Within r2SCAN+rVV10, Au2InTe3 in Cc is found to have an atomic volume of 31.6 Å3/atom.
Within r2SCAN, GaW2C in P6_3/mmc, no. 194 is found to have an atomic volume of 13.2 Å3/atom.
AgTbSb2 in P4/nmm, no. 129 was studied in r2SCAN, where its atomic volume equals 24.6 Å3/atom.
When SrSnO3 (Pnma) is measured, the volume is 13.13 Å³/atom (diffraction). perovskite strontium tin oxide in Pnma, no. 62 was studied in HSE06, where its atomic volume equals 13.2 Å3/atom.
Within r2SCAN+rVV10, Au2CuCsS2 in C2/m, no. 12 is found to have an atomic volume of 27.2 Å3/atom.
Experimentally, NdS2 (P4/nmm) has a volume of 21.65 Å³/atom (diffraction). Within r2SCAN+rVV10, neodymium disulfide in P2_1/c, no. 14 is found to have an atomic volume of 21.9 Å3/atom.
Within r2SCAN+rVV10, CuY5Te4 in I4/m, no. 87 is found to have an atomic volume of 28.0 Å3/atom.
CuPdLaSi2 in I-4m2, no. 119 was studied in r2SCAN, where its atomic volume equals 17.7 Å3/atom.